Computed values

crystal  space group  case  lab value  method  remark  highest-frequency Γ mode without LO–TO splitting [cm-1]
ε-InSe  P-6m2  -1.5% biaxial strain in the (0001) plane  unstrained InSe (P-6m2): highest zone-centre phonon 226 cm⁻¹ (Raman scattering)  PET-OMAD-S+D3(BJ) (machine-learned potential)  without LO-TO splitting  236
Ba2SrTi3O9  Amm2  -  -  rigid-ion Morse (force field)  doubtful; without LO-TO splitting  695
Ge2 Si1 Sn1  P-4m2  -3% uniaxial strain along [100], other dimensions held  -  GFN1-xTB (tight binding)  without LO-TO splitting  365
Al2 Cu1 Ni1  P4/mmm  +2.4% biaxial strain in the (001) plane  -  PW91  without LO-TO splitting  372
neighborite (NaMgF3)  -  -  -  DFT (r2SCAN)  without LO-TO splitting  500
Nb1 W3  Pm-3m  -  -  DFT-PBEsol  without LO-TO splitting  227
Mg1 O3 Ti1  R3m  -  Mg1 O3 Ti1 (R-3): highest zone-centre phonon 714 cm⁻¹ (powder, 293 K, Raman spectroscopy)  rigid-ion Morse (force field)  without LO-TO splitting  788
H2 I2 K2 Sr1  P4/mmm  at 4 GPa  -  PET-OMAD-S+D3(BJ) (machine-learned potential)  without LO-TO splitting  1435
Nb1 O6 Sn1 Sr2  P4/mmm  -  -  MACE-MPA-0 (machine-learned potential)  without LO-TO splitting  596
β-TaNO  P21/c  -  highest zone-centre phonon 835 cm⁻¹ (powder, Raman at ambient conditions)  DFT-PBE  without LO-TO splitting  809
CsCl-type CoFe  -  -  -  SevenNet-0 (machine-learned potential)  without LO-TO splitting  187
1T-SnSe2  P-3m1  -  -  revPBE+D3(BJ)  without LO-TO splitting  241